Simulation summary

Q: What does r²SCAN give for orthorhombic strontium palladium zinc phosphide Sr₂Pd₄ZnP₃ [C222, orthorhombic]?
A: The length of lattice vector a is 6.047 angstrom, the cell length b is 6.072 angstrom and the unit cell dimension c is 9.928 angstrom.

Q: What does r²SCAN give for S substituting for C (next to 2 Hf and 4 Ta) in HfTa4C5 [I4/m] (1 in 15)?
A: The length of lattice vector a is 7.171 angstrom, the unit cell dimension c is 4.538 angstrom, the ⟨d_NN⟩ (dopant site, 6-fold coordination) is 2.454 angstrom and the change in cell volume per atom is 2.941 %.

Q: What does r²SCAN give for a gallium-for-carbon substitution in rhombohedral MgSnC₂O₆ [R3̄, rhombohedral] (sublattice concentration 1/14)?
A: The length of lattice vector a is 4.909 angstrom, the unit cell dimension c is 16.58 angstrom, the ⟨d_NN⟩ (dopant site, 3-fold coordination) is 1.885 angstrom and the change in cell volume per atom is 1.155 %.

Task: estimate the r2SCAN+rVV10 result for an antimony-for-tellurium substitution (site 2 of 5) in monoclinic Sn₃Ge₅S₃Te₅ [Pm, monoclinic] (Sb doping level: 10%).
Answer: length of lattice vector a 8.610 angstrom, cell length b 4.121 angstrom, unit cell dimension c 11.91 angstrom, ⟨d_NN⟩ (dopant site, 6-fold coordination) 2.933 angstrom and change in cell volume per atom -1.998 %

Task: estimate the GGA-PBEsol result for AgAlO2 [Pna21].
Answer: length of lattice vector a 5.350 angstrom, cell length b 6.896 angstrom and unit cell dimension c 5.447 angstrom
As measured, it has a = 5.431, b = 6.98, c = 5.375 Å (diffraction, on the paper's own axes).

Task: estimate the r²SCAN result for a scandium-for-magnesium substitution in chalcopyrite magnesium silicon arsenide (sublattice concentration 1/16).
Answer: length of lattice vector a 5.936 angstrom, unit cell dimension c 10.64 angstrom, ⟨d_NN⟩ (dopant site, 4-fold coordination) 2.658 angstrom and change in cell volume per atom 0.199 %

Task: estimate the r²SCAN result for orthorhombic potassium sodium platinum telluride KNaPtTe₂ [Cmc2₁, orthorhombic].
Answer: length of lattice vector a 3.988 angstrom, cell length b 12.27 angstrom and unit cell dimension c 12.38 angstrom

Q: What does r²SCAN give for an oxygen-for-nitrogen substitution (next to 3 In and 1 Sc) in trigonal scandium indium aluminum nitride Sc₂In₃AlN₆ [P31m, trigonal] (O doping level: 5.56%)?
A: The length of lattice vector a is 6.024 angstrom, the unit cell dimension c is 5.484 angstrom, the ⟨d_NN⟩ (dopant site, 4-fold coordination) is 2.179 angstrom and the change in cell volume per atom is 0.697 %.

Q: What does GGA-PBEsol give for a substitutional tungsten impurity in hexagonal diamond silicon [P6₃/mmc, hexagonal] (sublattice concentration 1/36)?
A: The length of lattice vector a is 3.839 angstrom, the unit cell dimension c is 6.350 angstrom, the ⟨d_NN⟩ (dopant site, 4-fold coordination) is 2.426 angstrom and the change in cell volume per atom is 0.784 %.

Q: What does r²SCAN give for tetragonal intermetallic IrPd₂Zn₅ [I4/mmm, tetragonal]?
A: The length of lattice vector a is 3.903 angstrom, the unit cell dimension c is 14.51 angstrom, the density ρ is 11.00 g/cm^3, the nearest-neighbor distance averaged over all atoms is 2.629 angstrom and the minimum atomic pair distance r_min is 2.612 angstrom.

Task: estimate the HSE result for monoclinic Si₂C₃ [Cm, monoclinic].
Answer: length of lattice vector a 10.09 angstrom, cell length b 2.977 angstrom and unit cell dimension c 7.317 angstrom

Q: What does r²SCAN give for orthorhombic intermetallic CaMgNi₂In₄ [Amm2, orthorhombic]?
A: The length of lattice vector a is 7.536 angstrom, the cell length b is 4.261 angstrom, the unit cell dimension c is 10.05 angstrom, the density ρ is 6.595 g/cm^3, the nearest-neighbor distance averaged over all atoms is 2.688 angstrom and the minimum atomic pair distance r_min is 2.638 angstrom.

Q: What does GGA-PBEsol give for FeCo3Ni8 [P-31m]?
A: The length of lattice vector a is 4.250 angstrom, the unit cell dimension c is 8.021 angstrom, the density ρ is 9.295 g/cm^3, the nearest-neighbor distance averaged over all atoms is 2.448 angstrom and the minimum atomic pair distance r_min is 2.445 angstrom.

Q: What does r²SCAN give for a nickel-for-silicon substitution (site 1 of 2) in 4H-silicon carbide [P6₃mc, hexagonal] (Ni doping level: 25%)?
A: The length of lattice vector a is 3.068 angstrom, the unit cell dimension c is 10.15 angstrom, the ⟨d_NN⟩ (dopant site, 4-fold coordination) is 1.912 angstrom and the change in cell volume per atom is 0.220 %.

Q: What does r²SCAN give for Bi substituting for Se in CsPSSe2 [Immm] (1 in 16)?
A: The length of lattice vector a is 7.425 angstrom, the cell length b is 9.477 angstrom, the unit cell dimension c is 9.794 angstrom, the mean nearest-neighbor distance d_NN of the dopant site is 2.552 angstrom and the change in cell volume per atom is 1.090 %.

Task: estimate the r²SCAN result for an indium-for-silver substitution (site 1 of 7) in orthorhombic intermetallic NiAg₁₁Sn₄ [Pmm2, orthorhombic] (sublattice concentration 1/22).
Answer: length of lattice vector a 4.734 angstrom, cell length b 5.961 angstrom, unit cell dimension c 10.52 angstrom, ⟨d_NN⟩ (dopant site, 12-fold coordination) 3.022 angstrom and change in cell volume per atom 1.418 %

Task: estimate the r²SCAN result for tetragonal hafnium germanide Hf₂Ge [I4/mcm, tetragonal].
Answer: length of lattice vector a 6.596 angstrom and unit cell dimension c 5.266 angstrom
Experimentally, Hf2Ge (I4/mcm) has a = 6.595 Å (polycrystal, powder X-ray diffraction).

Task: estimate the r²SCAN result for SrZn2GeSi [I4mm].
Answer: length of lattice vector a 4.364 angstrom and unit cell dimension c 10.29 angstrom

Q: What does r²SCAN give for CaAgGa4 [C2/m]?
A: The length of lattice vector a is 9.675 angstrom, the cell length b is 6.217 angstrom, the unit cell dimension c is 8.131 angstrom, the density ρ is 5.991 g/cm^3, the nearest-neighbor distance averaged over all atoms is 2.654 angstrom and the β (conventional cell) is 104.6 deg.

Task: estimate the r²SCAN result for a fluorine-for-boron substitution in AlB2-type yttrium diboride (sublattice concentration 1/36).
Answer: length of lattice vector a 3.311 angstrom, unit cell dimension c 3.884 angstrom, ⟨d_NN⟩ (dopant site, 3-fold coordination) 2.300 angstrom and change in cell volume per atom 1.151 %

Q: What does r²SCAN give for P substituting for O in CoB2SnO6 [R-3] (1 in 18)?
A: The length of lattice vector a is 4.782 angstrom, the unit cell dimension c is 15.14 angstrom, the mean nearest-neighbor distance d_NN of the dopant site is 1.856 angstrom and the change in cell volume per atom is 4.406 %.

Task: estimate the r2SCAN+D3(BJ) result for trigonal Pt₅S₅Se₃Te₂ [P3m1, trigonal].
Answer: length of lattice vector a 3.707 angstrom and unit cell dimension c 25.52 angstrom

Q: What does GGA-PBEsol give for a lutetium-for-tin substitution in stannite copper cadmium tin sulfide [I4̄2m, tetragonal] (sublattice concentration 1/4)?
A: The length of lattice vector a is 5.520 angstrom, the unit cell dimension c is 10.92 angstrom, the ⟨d_NN⟩ (dopant site, 4-fold coordination) is 2.520 angstrom and the change in cell volume per atom is 0.452 %.

Q: What does r²SCAN give for monoclinic intermetallic Sr₂Pt₂Sn [C2/c, monoclinic]?
A: The length of lattice vector a is 10.18 angstrom, the cell length b is 5.982 angstrom, the unit cell dimension c is 8.443 angstrom, the density ρ is 9.063 g/cm^3, the nearest-neighbor distance averaged over all atoms is 2.910 angstrom and the β (conventional cell) is 102.7 deg.